Q: What does optB88-vdW give for monoclinic C₂N₄O₄S₃ (C2/c, no. 15)?
A: The hole mass (harmonic mean over directions) is 5.439 m_e.

Task: estimate the rev-vdW-DF2 result for TaHf2S4Se2 (P3m1).
Answer: formation energy -1.27 eV/atom

Q: What does LDA (VWN) give for hexagonal LaCdPb (P6₃mc, no. 186)?
A: The density of states within about 0.2 eV of the Fermi level is 0.718 states/eV per atom.

Task: estimate the PET-MAD-S 1.6 (machine-learned potential) result for Hg4SSe2Te (I-42m).
Answer: elastic constant C44 20.47 GPa, Poisson's ratio (Hill average) 0.373, longitudinal speed of sound in a polycrystal 2.867 km/s, transverse speed of sound in a polycrystal 1.290 km/s and elastic Debye temperature 139.2 K

Task: estimate the HSE06 result for orthorhombic Mg₃ZnSe₂Te₂ (Pmm2, no. 25).
Answer: computed smallest direct gap 2.475 eV

Task: estimate the HISS result for Li2Ge4O9 (Pca21).
Answer: computed smallest direct gap 6.185 eV

Task: estimate the optPBE-vdW result for PdSe (R-3m).
Answer: formation energy -0.20 eV/atom

Q: What does r2SCAN+rVV10 give for monoclinic Ir₆Pt (C2/m, no. 12)?
A: The density of states within about 0.2 eV of the Fermi level is 0.900 states/eV per atom.

Q: What does HSE06 give for trigonal SrNb₂O₆ (P-31m, no. 162) (remark: doubtful)?
A: The electron effective mass is 1.53 m_e.

Q: What does PBEsol give for β-cristobalite SiO₂ (Fd-3m, no. 227) (+1.5% uniaxial strain along [111])?
A: The energy relative to the unstrained cell is 2.298 meV/atom and the uniaxial stress, positive in tension is 3.073 GPa.

Q: What does EAM (force field) give for cubic Cu₃Al (Pm-3m, no. 221) (on the lattice of Ni3Al)?
A: The bulk modulus is 72 GPa.

Q: What does r2SCAN+SOC give for MAX-phase Ti₂GaN (+1.6% uniaxial strain along [1-100], other dimensions held)?
A: The density of states within about 0.2 eV of the Fermi level is 0.416 states/eV per atom.

Task: estimate the LDA result for hexagonal CHBr₃ (P6₃, no. 173) (at 3 GPa).
Answer: volume 18.4 Å³/atom

Task: estimate the optB88-vdW result for PbHg3SSe3 (P3m1) (remark: doubtful: the gap is so narrow that the bands may be crossed or inverted).
Answer: computed band gap 0.10 eV

Q: What does r2SCAN give for NbV2Ge2Si4 (Fmm2)?
A: The bulk modulus is 167 GPa.

Q: What does r2SCAN+D3(BJ)-ATM give for monoclinic C₄H₆N₆O₃ (C2/c, no. 15)?
A: The volume is 9.5 Å³/atom.
In the lab, it shows a volume of 9.76 Å³/atom (100 K, diffraction).